Computed values

According to r²SCAN, Fe2 Rb1 Se3 in Cmcm, #63 has a maximum local moment m<sub>max</sub> of 3.21 μ_B, a saturation magnetization of 0.00 T and a lowest energy among non-FM spin configurations, referenced to FM of -458 meV per magnetic atom.
At the r²SCAN level, H1 Rb1 Te2 Zr2 in P4/mmm, #123 (remark: metallic, and in good metals electrons carry most of the heat) shows an average sound velocity v<sub>m</sub> of 2.28 km s⁻¹, a maximum sound velocity over all directions of 4.43 km s⁻¹, a minimum sound velocity over all directions of 1.79 km s⁻¹, an acoustic impedance Z (polycrystal) of 19.5 MRayl and an amorphous limit of the lattice thermal conductivity at 300 K from the Cahill model of 0.47 W/(m K).
According to r²SCAN, 2H-AuAlO<sub>2</sub> in P6<sub>3</sub>/mmc, #194 has a volume per atom of 11 Å³ per atom.
At the PBE level, Cu1 Hf1 Si2 in P4/nmm, #129 shows a magnetic moment of 0.0 μB/atom.
According to r²SCAN, NaGa2H7 in R-3c has a calculated E<sub>g</sub> of 4.7 eV.
At the PBE level, Ga3 V5 in I4/mcm, #140 shows a heat of formation of -0.2 eV/atom.
At the r²SCAN+rVV10 level, Cs1 Hf1 Li1 O3 in Cmcm, #63 shows a heat of formation of -2.8 eV/atom.
According to PBE, Au1 Cs5 Te2 in C2/c, #15 has a calculated smallest direct gap of 1.79 eV.
At the r²SCAN level, Sr2GeN2 in Cmce shows a volume per atom of 19 Å³ per atom. In the lab, Sr2GeN2 (P42/mbc) shows a volume of 18.74 Å³/atom (diffraction).
According to r²SCAN, Ir1 Li3 O6 Sc1 in C2, #5 has a maximum local moment m<sub>max</sub> of 1.08 μ_B, a saturation magnetization of 0.00 T and a lowest energy among non-FM spin configurations, referenced to FM of -69 meV per magnetic atom.
According to r²SCAN+rVV10, Cs1 Fe1 O2 in Fd-3m, #227 has a D<sub>calc</sub> of 4.86 g/cm3 and a cohesive energy of the solid of 4.66 eV/atom.
At the r²SCAN+U level, GaCrF6 in R-3 shows a D<sub>calc</sub> of 4.21 g/cm3 and an energy relative to the most stable decomposition products of 1 meV atom⁻¹.
At the r²SCAN level, Li1 Te2 V1 in C2/m, #12 shows a volume per atom of 23 Å³ per atom.
At the r²SCAN level, Li2BaF4 in P4/nbm shows a magnetic moment of 0.0 μB/atom.
At the r²SCAN level, Heusler YPd<sub>2</sub>Bi shows a heat of formation of -0.8 eV/atom.
At the optB86b-vdW level, K2 Pd1 Se2 in Immm, #71 shows a heat of formation of -0.9 eV/atom.